Computed values

| compound | symmetry | functional | volume per atom [Å³ per atom] | observed |
|---|---|---|---|---|
| CdHgSTe | P3m1 | PET-OMAD-S (machine-learned potential) | 30 | - |
| HfSi₆Ta₂ | C222 | MACE-MPA-0 (machine-learned potential) | 15 | - |
| layered LiO₂Rh | - | SevenNet-l3i5 (machine-learned potential) | 10 | - |
| Bi₈I₂KNaO₁₂ | Immm | DFT (r2SCAN) | 26 | - |
| Al₃As₄P₂Sb₃ | Cm | MACE-MPA-0 (machine-learned potential) | 25 | - |
| TaC | F-43m | DFT (PBEsol) | 14 | TaC (Fm-3m): volume = 11.04 Å³/atom (diffraction) |
| CLaLi₃S | P3m1 | PET-MAD-S 1.6+D3(BJ) (machine-learned potential) | 14 | - |
| AgK₂S₄Ta | Fddd | DFT (PBE) | 29 | volume = 27.69 Å³/atom (diffraction) |